Formula, Symmetry, Case, Theory, Remark, Result, experiment
RuPt3Ni2 intermetallic, "P3m1, no. 156", -, optB88-vdW, doubtful: it includes the strain energy of another functional's geometry, ΔE_f 0.08 eV/atom, -
Ga5P4As, "Imm2, no. 44", -, PBEsol, -, static dielectric constant ε_0 13.2, -
Ba2SrPd6Sn3, C2/m, -, r2SCAN, -, ΔE_f -0.73 eV/atom, -
Pb2Se3S, "Fmm2, no. 42", -, vdW-DF-C09, -, volume per atom 26.2 Å3/atom, -
barium calcium sulfide (Ba3CaS4), "P4/mmm, no. 123", -, r²SCAN+D3(BJ), doubtful: it includes the strain energy of another functional's geometry, ΔE_f -2.46 eV/atom, -
B2 RuAl, Pm-3m, -1.5% biaxial strain in the (110) plane, vdW-DF3-opt2, -, minimum optical phonon frequency ω_min at the Γ point (imaginary modes negative) 307.9 1/cm, -
AsTeF, "P6_3mc, no. 186", -, PBEsol, doubtful: two programs disagree under PBEsol, static dielectric constant ε_0 135.6, -
cubic perovskite KZnF3, -, at 10 GPa, HISS, -, calculated smallest direct gap 10.13 eV, -
magnesium mercury zinc selenide (Mg2HgZn5Se8), "P3m1, no. 156", "ε = +3% along [11-20], all other strain components zero", HSE06, -, "calculated smallest direct gap 1.412 eV; E(ε) − E(0) 5.885 meV per atom; σ (uniaxial, tension positive) 2.485 GPa", -
Mg4STe3, Cm, -, PET-OMat-S (machine-learned potential), without LO-TO splitting, top zone-centre optical mode 317 1/cm, -
lutetium scandium nitride (LuSc3N4), "P4/mmm, no. 123", -, HSE06, doubtful, calculated smallest direct gap 0.748 eV, -
Nb2CSb MAX phase, "P6_3/mmc, no. 194", -, optB88-vdW, without LO-TO splitting, top zone-centre optical mode 580 1/cm, -
ScHf4Ti intermetallic, "Amm2, no. 38", +2.4% (100) biaxial strain, optB86b-vdW, -, DOS within ~0.2 eV of E_F 0.776 states/eV per atom, -
chalcopyrite-type ZnGeP2, -, -1% (110) biaxial strain, PBEsol, without LO-TO splitting, top zone-centre optical mode 394 1/cm, unstrained ZnGeP2 (I-42d): highest zone-centre phonon = 399 cm⁻¹ (optical phonon spectroscopy)
Au3NbSe3Te, "R3m, no. 160", -, PET-OMat-S+D3(BJ) (machine-learned potential), -, volume per atom 27.4 Å3/atom, -
B4PAs2Sb, "R3m, no. 160", -, GFN1-xTB (tight binding), -, volume per atom 13.6 Å3/atom, -